potassium tantalum niobium selenide K6TaNbSe16 (space group C2, monoclinic), +2% equibiaxial strain in (001); PBE; length of lattice vector a 13.69 Å; b-axis length 8.765 Å; c 13.13 Å; ρ_calc 3.802 g/cm³; mean NN distance 2.651 Å; shortest center-to-vertex distance in the Nb coordination polyhedron 2.667 Å
strontium indium tantalum oxide Sr2InTaO6 (space group C2/m, monoclinic), +1% equibiaxial strain in (100); PBE; length of lattice vector a 10.00 Å; b-axis length 5.862 Å; c 5.890 Å; ρ_calc 6.723 g/cm³; mean NN distance 2.129 Å; shortest center-to-vertex distance in the Sr coordination polyhedron 2.534 Å
ytterbium carbide YbC6 (space group P63/mmc, hexagonal), -1.5% equibiaxial strain in (0001); PBEsol; length of lattice vector a 4.259 Å; c 8.837 Å; ρ_calc 5.864 g/cm³; mean NN distance 1.592 Å; shortest center-to-vertex distance in the Yb coordination polyhedron 2.626 Å; d_max from Yb to its first coordination shell 2.626 Å [experimental value: unstrained YbC6 (stage-1 graphite intercalation compound, A-alpha-A-beta stacking, P63/mmc): a = 4.32, c = 9.14 Å]
La-Ni-Cu compound LaNi4Cu (space group P-6m2, hexagonal); PBEsol; length of lattice vector a 4.952 Å; c 3.929 Å; ρ_calc 8.700 g/cm³; mean NN distance 2.499 Å; shortest center-to-vertex distance in the Ni coordination polyhedron 2.424 Å; d_max from Ni to its first coordination shell 2.492 Å
molybdenum nitride Mo3N2 (space group R3m, rhombohedral); PBE; length of lattice vector a 2.903 Å; c 23.27 Å; ρ_calc 9.266 g/cm³; mean NN distance 2.160 Å
Cs2Ni2O3F2 (space group C2/m, monoclinic); PBE+U; length of lattice vector a 11.82 Å; b-axis length 8.695 Å; c 7.043 Å; angle between the a and c axes of the conventional cell 91.30 °
GaAlAsSb (space group R3m), -2% biaxial strain in the (0001) plane; PBE; length of lattice vector a 4.162 Å; c 20.97 Å; ρ_calc 4.647 g/cm³; mean NN distance 2.527 Å; shortest center-to-vertex distance in the Ga coordination polyhedron 2.532 Å; d_max from Ga to its first coordination shell 2.681 Å
wurtzite boron phosphide; PBE; length of lattice vector a 3.198 Å; c 5.303 Å; ρ_calc 2.954 g/cm³; mean NN distance 1.963 Å; minimum distance from B to any other atom 1.963 Å [experimental value: BP (sphalerite, F-43m): density 2.9 g/cm³ (low-temperature form)]